Calculated properties

| crystal | symmetry | system | experimental value | method | remark | result |
|---|---|---|---|---|---|---|
| Zn₂Cd₃Se₃STe | #8 | +2% strain along the [010] axis, no transverse cell relaxation | - | hybrid DFT (HSE06) | - | calculated minimum direct energy gap 1.362 eV; E_strain 2.673 meV atom⁻¹; applied uniaxial stress (σ > 0 for tension) 1.571 GPa |
| Sn₂Ge₅C | #35 | (100) plane strained biaxially by +1.6% | - | DFT (r2SCAN) | - | volume 22.9 Å^3/atom |
| HfO2 | P42/nmc | at 5 GPa | HfO2 (monoclinic, P21/c) at ambient pressure: thermal conductivity = 1.14 W/(m K); HfO2 (phase not stated) at ambient pressure: thermal conductivity = 1.14 W/(m K) (298 to 698 K), thermal conductivity = 1.67 W/(m K) (311 K) | DFT-PBEsol | - | lowest Γ-point phonon frequency excluding acoustic modes (imaginary reported as negative) 110.0 cm^-1; isotropic average of the lattice thermal conductivity tensor at 300 K 6.467 W/m-K; 300 K lattice thermal conductivity (LTC) transverse to the c axis 7.052 W/m-K; κL,c(300 K) 5.297 W/m-K; lattice thermal conductivity (κxx + κyy + κzz)/3 at 300 K with one isotope per element 6.474 W/m-K |
| 1T-TiTe2 | P-3m1 | on the lattice of TaTe2 | - | vdW-DF2 | without LO-TO splitting | top zone-centre optical mode 223 cm^-1 |
| Mn₂SrSb₂ | #164 | (0001) plane strained biaxially by +2% | - | hybrid DFT (HSE06) | not the ground state; doubtful: it relaxed to a cell whose proportions differ from the given one's by over 8% | volume 30.4 Å^3/atom |
| Pd₄Ca₂SiGeAs₂ | #38 | - | - | BEEF-vdW | - | ΔEf -0.72 eV atom⁻¹ |
| Zn₂Ni₂Ge | #164 | - | - | r²SCAN-L | - | ΔEf -0.21 eV atom⁻¹ |
| calcium titanium trioxide | #148 | - | CaTiO3 (orthorhombic perovskite, Pnma): band gap = 3.62 eV (powder, 300 K, UV-vis diffuse reflectance) | RS-DDH | - | calculated energy gap 6.02 eV |
| MgCu2SnSSe3 | Cm | - | - | hybrid DFT (HSE06) | - | conduction-band effective mass 0.15 m_0 |
| CuC₂P₃ | #63 | - | - | HSE06+D3(BJ) | doubtful: it relaxed to a cell whose proportions differ from the given one's by over 8% | lowest Γ-point phonon frequency excluding acoustic modes (imaginary reported as negative) -35.35 cm^-1 |
| AlHgZnKS₄ | #5 | - | - | DFT (r2SCAN) | - | D_calc 4.002 g/cm³; average nearest-neighbor distance 2.375 Å; length of lattice vector a 9.269 Å; lattice parameter b 8.602 Å; c lattice constant 6.334 Å; lattice parameter β (conventional cell) 130.8 degrees |
| Sr3AlPO3 | P63/mmc | - | - | DFT-PBEsol | without LO-TO splitting | top zone-centre optical mode 935 cm^-1 |
| NaZnAs | P-6m2 | - | - | DFT-PBEsol | - | ΔEf -0.34 eV atom⁻¹ |
| SnAgSb | #216 | +2.25% uniaxial deformation along [001] | - | PET-OMat-S+D3(BJ) (machine-learned potential) | - | E_strain 1.766 meV atom⁻¹; applied uniaxial stress (σ > 0 for tension) 0.905 GPa |
| Pb₂TlCsCl₆ | #146 | - | - | r²SCANh | - | calculated minimum direct energy gap 3.698 eV |
| NbMgI₄ | #166 | - | - | rVV10 | - | elastic stiffness constant C33 34.18 GPa; elastic stiffness constant C44 7.76 GPa; Poisson's ratio (Voigt–Reuss–Hill average) 0.276 |